HSE06 gives Sc2SiSe (space group R-3m) (-1.5% [11-20] uniaxial strain) a calculated band gap of 0.0 eV.
MGGAC gives C12H8AuN5O3 (space group C2) (-1.5% biaxial strain parallel to (001)) a calculated band gap of 1.5 eV.
HSE06 predicts that MgZnSn2P4O16 (space group C2/m) (+3% biaxial strain in the (001) plane) has a calculated band gap of 4.5 eV.
SOGGA predicts that TlRhCrO6 (space group P312) has a calculated band gap of 0.0 eV.
PBEsol+SOC gives RuAgCu2 (space group P2/m) a calculated band gap of 0.0 eV.
HSE06 predicts that Fe4Co2PdNi (space group Amm2) has a calculated band gap of 0.0 eV.
BEEF-vdW predicts that ZnCdSn4O6 (space group Pm) (pressurized to 2.5 GPa) has a calculated band gap of 0.2 eV.
PBEsol predicts that USb2 (space group P4/nmm) (+0.5% uniaxial strain along [110]) has a calculated band gap of 0.0 eV. When unstrained USb2 (P4/nmm) is measured, the band gap is 0 eV (a metal, no gap).